Calculated properties

Within r²SCAN+rVV10, TaNb2Si6 (C222) (remark: doubtful: it includes the strain energy of another functional's geometry) is found to have an enthalpy of formation of -0.53 eV per atom. Ge$_2$MoSi$_4$W$_2$ (Imm2, No. 44) was studied in RPBE, where its density of electronic states g(E) within roughly 0.4 eV on either side of the Fermi level equals 0.173 states/eV per atom. Within PBEsol+D3(BJ), a film with its surfaces parallel to the (0001) planes of lithium bismuthide (Li$_3$Bi) (thickness t ≈ 8 Å) is found to have a CBM depth below vacuum of 2.17 eV. Within PBEsol, a (110)-oriented D03 Fe$_3$Ga surface (4.0 Å slab) is found to have an average nearest-neighbor distance of 2.408 angstrom, a slab thickness d between the centres of the outermost atoms of 2.725 angstrom and a shortest nearest-neighbor distance of 2.373 angstrom. Within PBEsol, Hf-site Mo in C$_6$HfNb$_2$Ta$_2$Ti (P3m1, No. 156) (site fraction 1/4) is found to have a lattice parameter a of 3.139 angstrom, a c lattice constant of 15.34 angstrom, an average bond length at the dopant site (6 nearest neighbors) of 2.233 angstrom and a relative change in volume per atom of -0.775 %. a (11$\bar{2}$0)-oriented CGeSiSn surface (P3m1, No. 156) (7.4 Å slab) was studied in LDA (remark: doubtful: it includes the strain energy of another functional's geometry), where its surface energy σ equals 1.02 J/m^2. Within HSE06, Sb substituting for Se in Mo2S3Se (P3m1) (1 in 4) (remark: doubtful) is found to have a net spin magnetic moment per cell of 0.500 μB and a largest on-site spin moment of 0.101 μB. The (110) surface plane of tantalum pentoxide (Ta$_2$O$_5$) (Cmmm, No. 65) (3.7 Å slab) was studied in HSE06@PBE, where its valence band maximum below the vacuum level equals 8.02 eV. An isolated sheet of ordered In$_{0.5}$Ga$_{0.5}$S (P$\bar{3}$m1, No. 164) (3-layer) was studied in PBEsol+D3 (remark: doubtful), where its CBM depth below vacuum equals 4.18 eV. Within rigid-ion Morse (force field), zinc metasilicate (ZnSiO$_3$) (C2/m, No. 12) (remark: doubtful: it relaxed to a cell whose proportions differ from the given one's by over 8%) is found to have an average volume per atom of 10.8 A^3/atom. In the lab, ZnSiO3 (C2/c) shows a volume of 11.05 Å³/atom (diffraction). Lu$_2$O$_3$S$_3$Y$_2$ (C2, No. 5) was studied in MACE-MPA-0 (machine-learned potential), where its average volume per atom equals 20.1 A^3/atom. a (11$\bar{2}$0)-oriented ordered In$_{0.5}$Ga$_{0.5}$Sb surface (P3m1, No. 156) (4.5 Å slab) was studied in PBEsol, where its surface energy σ equals 0.38 J/m^2.